| Compound | Space group | System | Theory | Remark | Result | expt. |
|---|---|---|---|---|---|---|
| ReSSe | Cm, #8 | - | DFT (LDA) | - | mean density of states in a window of roughly ±0.2 eV centred on E$_F$ 0.398 states/eV per atom | - |
| TiAl2 | Cmmm | - | vdW-DF3-opt1 | - | mean density of states in a window of roughly ±0.2 eV centred on E$_F$ 0.434 states/eV per atom | - |
| MgLuNi2P2 | P-3m1 | on the lattice of MgLaNi2P2 | HSE12s | - | mean density of states in a window of roughly ±0.2 eV centred on E$_F$ 0.442 states/eV per atom | - |
| Pt$_6$CaB$_2$ | P6/mmm, #191 | at 4.5 GPa | hybrid DFT (HSE06) | - | mean density of states in a window of roughly ±0.2 eV centred on E$_F$ 0.239 states/eV per atom | - |
| In$_2$Pu | P6/mmm, #191 | - | hybrid DFT (HSE06) | not the ground state; doubtful: it relaxed to a cell whose proportions differ from the given one's by over 8% | mean density of states in a window of roughly ±0.2 eV centred on E$_F$ 0.637 states/eV per atom; spin polarization ratio near the Fermi energy 16.60 %; largest on-site spin moment 5.362 μ_B | - |
| Co$_5$Ru$_4$ | I4/mmm, #139 | - | GAM | - | mean density of states in a window of roughly ±0.2 eV centred on E$_F$ 1.422 states/eV per atom; spin polarization ratio near the Fermi energy -29.75 %; largest on-site spin moment 1.904 μ_B | - |
| SnFe | P6/mmm, #191 | - | DFT (LDA) | - | mean density of states in a window of roughly ±0.2 eV centred on E$_F$ 1.024 states/eV per atom; spin polarization ratio near the Fermi energy -46.30 %; largest on-site spin moment 1.473 μ_B | ordered moment = 1.85 μB (for Fe, at 100 K, by neutron diffraction, on a powder) |
| MgCaSb | I4/mmm, #139 | -3% uniaxial strain along [001] | BEEF-vdW | - | mean density of states in a window of roughly ±0.2 eV centred on E$_F$ 0.238 states/eV per atom; strain energy 6.847 meV per atom; σ (uniaxial, tension positive) -2.709 GPa | - |